Task: estimate the r²SCAN+rVV10 result for CsCa(CN)3 (Fm-3m).
Answer: volume 28 Å^3/atom

Q: What does DFT-r2SCAN give for LaCu2P2 (P4/nmm)?
A: The volume is 17 Å^3/atom.

Task: estimate the r²SCAN+rVV10 result for Cs2YbI4 (Cmce) (ISPIN = 1).
Answer: volume 50 Å^3/atom

Task: estimate the DFT-r2SCAN result for RaSrO2 (R-3m).
Answer: volume 20 Å^3/atom

Task: estimate the DFT-r2SCAN result for Pd4PbBi2P (Imm2).
Answer: volume 21 Å^3/atom

Task: estimate the DFT-r2SCAN result for YIr3B2 (C2/m).
Answer: volume 14 Å^3/atom
Measurements on YIr3B2 (C2/m) find a volume of 13.18 Å³/atom (diffraction).

Task: estimate the DFT-r2SCAN result for Rb2BaHgF6 (P21/c).
Answer: volume 21 Å^3/atom

Task: estimate the r²SCAN+rVV10 result for CsSbSe2 (P21/c).
Answer: volume 35 Å^3/atom
As measured, it has a volume of 35.65 Å³/atom (diffraction).

Task: estimate the DFT-r2SCAN result for PbCe2N2 (I4/mmm).
Answer: volume 22 Å^3/atom

Task: estimate the DFT-r2SCAN result for RbAu(IO3)4 (C2).
Answer: volume 17 Å^3/atom
In experiments on it, the volume is 16.34 Å³/atom (293 K, diffraction).

Q: What does DFT-r2SCAN give for LaMg3Ru2 (P6/mmm)?
A: The volume is 20 Å^3/atom.

Q: What does DFT-r2SCAN give for Sr2YSbO6 (C2/m)?
A: The volume is 14 Å^3/atom.

Task: estimate the DFT-r2SCAN result for RbAgH2 (I-42d).
Answer: volume 17 Å^3/atom

Task: estimate the DFT-PBE result for B33 HfPt (Cmcm).
Answer: volume 19 Å^3/atom
When HfPt (Pm-3m) is measured, the volume is 16.85 Å³/atom (diffraction).

Q: What does DFT-r2SCAN give for SrCdGeS4 (I-4)?
A: The volume is 25 Å^3/atom.

Q: What does DFT-r2SCAN give for ScInS2 (P63/mmc)?
A: The volume is 23 Å^3/atom.

Q: What does DFT-PBEsol give for LiRuGe (P4/nmm)?
A: The volume is 16 Å^3/atom.

Q: What does r²SCAN+rVV10 give for Ca11Te9Cl4 (R-3m)?
A: The volume is 30 Å^3/atom.

Q: What does DFT-PBEsol give for Ho2IrPt (P4/mmm)?
A: The volume is 20 Å^3/atom.

Q: What does r²SCAN+rVV10 give for LiZr2Te3 (P63/mmc)?
A: The volume is 24 Å^3/atom.

Q: What does r²SCAN+rVV10 give for LaGeBr (R-3m)?
A: The volume is 29 Å^3/atom.

Q: What does DFT-r2SCAN give for TbNi2B6 (Cmmm)?
A: The volume is 9 Å^3/atom.

Task: estimate the r²SCAN+D4 result for 3R-tungsten disulphide.
Answer: volume 18 Å^3/atom
Experiment gives it a volume of 17.74 Å³/atom (diffraction).

Task: estimate the r²SCAN+rVV10 result for K2BeO2 (P21/c).
Answer: volume 16 Å^3/atom